Simulation summary

wurtzite CdSe (space group P63mc), -0.8% biaxial strain in the (11-20) plane / bond-order (force field) / strain energy 0.798 meV per atom / average in-plane normal stress (+ tensile, − compressive) -0.655 GPa
AlB$_7$P$_8$ (space group Pmm2), at 2 GPa / LDA (remark: doubtful: the gap is so narrow that the bands may be crossed or inverted) / calculated E$_g$ 0.1 eV
Co$_3$NiSi$_8$ (space group Cmmm), (001) plane strained biaxially by +0.5% / LDA / volume per atom 12 Å3/atom
InGaAlN$_3$ (space group P3m1), (0001) plane strained biaxially by +1.5% / GGA-PBE / volume per atom 13 Å3/atom
MgB2HfO6 (space group R-3) / MACE-MPA-0 (machine-learned potential) / isotropic shear modulus μ (Hill approximation) 77.57 GPa / aggregate Young's modulus Y (VRH) 194.8 GPa / single-crystal elastic constant C11 307.7 GPa / single-crystal elastic constant C12 95.97 GPa / single-crystal elastic constant C13 64.27 GPa / single-crystal elastic constant C33 180.1 GPa
ZrTi$_2$Si$_2$Ge (space group Cmmm) / GGA-PBE / maximum first-shell bond length around zirconium 3.056 Å
GaB2N2Sb (space group Cm), at 8 GPa / LDA+SOC / density of electronic states g(E) within roughly 0.2 eV on either side of the Fermi level 0.263 states/eV per atom
cubic perovskite SrNbO$_3$ (space group Pm$\bar{3}$m) / PET-OMAD-S (machine-learned potential) / volume per atom 13 Å3/atom [lab value: SrNbO3 (Pnma): volume 13.07 Å³/atom (diffraction)]
elemental sulfur (S) (space group P3$_2$21), at 1.5 GPa / PBE+D3(BJ) / lowest optical phonon frequency at Γ (imaginary shown as negative) 162.7 cm-1 / average high-frequency dielectric constant 7.427 / n$_{avg}$ (long-wavelength limit, mean over directions) 2.725 [lab value: S (Fddd) at ambient pressure: refractive index 2.038 (native sulphur)]
ScGa$_2$AlO$_6$ (space group Cm) / MACE-MPA-0 (machine-learned potential) (remark: without LO-TO splitting) / highest-frequency Γ mode without LO–TO splitting 727 cm-1
B$_6$N$_5$P (space group Cm), (001) plane strained biaxially by -1.2% / GFN1-xTB (tight binding) / calculated E$_g$^dir 3.854 eV
Cu$_5$FBr$_4$ (space group I4/mmm), at 3 GPa / r²SCAN / volume per atom 18 Å3/atom
SrPbHf$_2$S$_6$ (space group Amm2) / MACE-MPA-0 (machine-learned potential) / bulk modulus B$_0$ 53 GPa
Sn$_4$Hf$_3$GeN$_8$ (space group Pm), (100) plane strained biaxially by -0.5% / LDA / lattice parameter a 5.362 Å / b 5.809 Å / unit-cell edge length c 7.904 Å / mass per unit volume 8.060 g/cm3 / average nearest-neighbour interatomic distance 2.014 Å / shortest Sn–neighbor distance in the first coordination shell 2.175 Å
MgZnGeSiO$_6$ (space group R3) / GGA-PBE / volume per atom 10 Å3/atom
β-lithium aluminide (space group Fd$\bar{3}$m), (001) plane strained biaxially by +1.5% / GGA-PBE (remark: without LO-TO splitting) / highest-frequency Γ mode without LO–TO splitting 358 cm-1